Simulation summary

Within r²SCAN+rVV10, AuBa2FO2 (space group #166) (remark: doubtful: it relaxed to a cell whose proportions differ from the given one's by over 8%) is found to have an orientationally averaged effective hole mass (harmonic average) of 3.602 m_0.
Within PBEsol, the Ba-Au compound BaAu (space group #62) (+1.5% uniaxial strain along [010], other dimensions held) is found to have an electronic density of states near the Fermi level (within about 0.2 eV) of 0.627 states/eV per atom, an E_strain of 1.034 meV atom⁻¹ and a uniaxial normal stress (compression negative) of 0.805 GPa.
L12 Fe3Ga (space group #221) (+0.75% uniaxial strain along [111]) was studied in LDA, where its volume equals 11.2 Å^3/atom. In the lab, unstrained Fe3Ga (Pm-3m) shows a volume of 12.67 Å³/atom (diffraction).
S4Te2Ti3 (space group #12) (on the lattice of Hf3S4Te2) was studied in r²SCAN+D3(BJ), where its calculated bandgap equals 0.00 eV.
F4O5Pb3Ti2 (space group #139) (at 8 GPa) was studied in r2SCAN, where its conduction-band effective mass equals 0.65 m_0.
TiNi6P (space group P4/mmm) was studied in r2SCAN, where its mass density equals 8.235 g/cm3, its average distance from each atom to its closest neighbor equals 2.447 Å, its lattice parameter along the a axis equals 3.524 Å, its c equals 6.999 Å and its average nearest-neighbor distance at the 12-coordinate P site equals 2.452 Å.
Within PBEsol, Br6SbTlZn (space group #149) is found to have a c13 of 13.73 GPa, a c33 of 16.05 GPa, a c44 of 7.71 GPa, a polycrystalline Poisson's ratio ν (Hill average) of 0.345, a polycrystalline longitudinal sound velocity of 2.322 km/s and a transverse acoustic velocity vT in polycrystalline form of 1.131 km/s.
Within r2SCAN, ordered Zn0.6Cd0.2Hg0.2Se0.2Te0.8 (space group #6) (+1.5% uniaxial strain along [010]) is found to have a lattice parameter along the a axis of 7.559 Å, a b of 4.457 Å, a c of 18.06 Å, a mass density of 6.052 g/cm3, an average distance from each atom to its closest neighbor of 2.642 Å and a smallest first-neighbour distance of mercury of 2.787 Å.
Within HISS, the Cu-Mn-Ag compound CuMn3Ag2 (space group #6) is found to have an electronic density of states near the Fermi level (within about 0.2 eV) of 0.280 states/eV per atom, a degree of spin polarisation around EF of 9.61 % and a largest local magnetic moment (spin contribution) of 4.505 μB.
the calcium lanthanum yttrium telluride CaLaY2Te4 (space group #74) (Imma order with 46% unlike pairs) was studied in HSE06, where its calculated bandgap equals 0.00 eV.
Within r2SCAN, the Nb-Ru-Pt compound Nb4Ru5Pt (space group #12) is found to have a volume of 15.5 Å^3/atom.
Within HSE06, KAgCl3 (space group R-3c) is found to have a calculated bandgap of 0.00 eV.
Within HSE06+D3(BJ), AsBiTe3 (space group #12) is found to have a volume of 29.7 Å^3/atom.
Within evGW0@r²SCAN, the magnesium lead tin telluride MgPbSnTe3 (space group #156) is found to have a calculated lowest direct band-gap energy E_dir of 1.007 eV.
Within PET-OMat-S (machine-learned potential), As3Ga4InN2 (space group #44) is found to have a ΔHf of -0.12 eV atom⁻¹.
TcPt3O6 (space group Cmmm) (-3% biaxial strain in the (010) plane) was studied in PBEsol, where its electronic density of states near the Fermi level (within about 0.2 eV) equals 0.496 states/eV per atom, its E_strain equals 19.97 meV atom⁻¹ and its mean in-plane normal stress in the tension-positive convention equals -8.945 GPa.
Within PBEsol, the Eu-In compound EuIn2 (space group #74) is found to have a bulk modulus B0 of 44 GPa.
Within PBEsol, the Co-Ni-Ag-Al compound Co2Ni2AgAl5 (space group #10) (on the lattice of Co2Ni2CuAl5) (remark: doubtful) is found to have a degree of spin polarisation around EF of 3.88 %.
C6H12N3OP (space group R3m) was studied in HSE06+D3, where its conduction-band effective mass equals 1.03 m_0.
Within PBEsol+DMFT, the hafnium titanium silicide Hf2Ti2Si3 (space group #12) is found to have a largest local d moment surviving at long times in the paramagnet of 0.169 μB, a max. d-shell μ_inst of 1.631 μB and a quasiparticle mass enhancement 1/Z of 1.127.
the Ni-Cd-Al compound Ni4Cd3Al (space group #139) (on the lattice of Pd4Cd3Al) was studied in PBEsol (remark: doubtful), where its polycrystalline Poisson's ratio ν (Hill average) equals 0.314 and its polycrystalline longitudinal sound velocity equals 3.511 km/s.
Within rVV10, As2PTe3 (space group #8) is found to have a volume of 27.9 Å^3/atom.
Within optB88-vdW, the Ti-Pd-Ni-Al compound TiPdNiAl (space group #187) is found to have an electronic density of states near the Fermi level (within about 0.2 eV) of 0.764 states/eV per atom.
Within rev-vdW-DF2, AlBr2I (space group #12) (remark: doubtful) is found to have an orientationally averaged effective hole mass (harmonic average) of 1.518 m_0.
Within HSE06, the lithium silver aluminum selenide LiAgAl2Se4 (space group #82) (on the lattice of LiAgGa2Se4) is found to have a bulk modulus B0 of 45 GPa.
titanite-type CaGe2O5 (space group #15) was studied in HSE06, where its lattice parameter along the a axis equals 6.585 Å, its b equals 8.786 Å, its c equals 6.906 Å, its mass density equals 4.811 g/cm3, its average distance from each atom to its closest neighbor equals 1.835 Å and its conventional unit cell angle β equals 113.5 deg. When CaGe2O5 (phase not stated) is measured, the density is 4.86 g/cm³.
Within PBEsol+DMFT, MnN (space group I4/mmm) (-1% biaxial strain in the (001) plane) is found to have a calculated bandgap of 0.00 eV.
CdB2O4 (space group I4/m) (-1.2% uniaxial strain along [001]) was studied in rev-vdW-DF2, where its conduction-band effective mass equals 0.61 m_0.
Within SCAN+rVV10, BiPSeSr4 (space group #107) is found to have a conduction-band effective mass of 0.10 m_0.
Within r2SCAN, the Ta-Co-Ti compound TaCo6Ti5 (space group #65) (remark: doubtful) is found to have a magnetic moment per atom of 0.53 μ_B/atom.
IrAu5 (space group C2/m) was studied in PET-OMat-S (machine-learned potential) (remark: without LO-TO splitting), where its ω_max(Γ) equals 152 1/cm.
the barium bismuth nitride BaBiN3 (space group #221) was studied in HSE12 (remark: without LO-TO splitting), where its ω_max(Γ) equals 570 1/cm.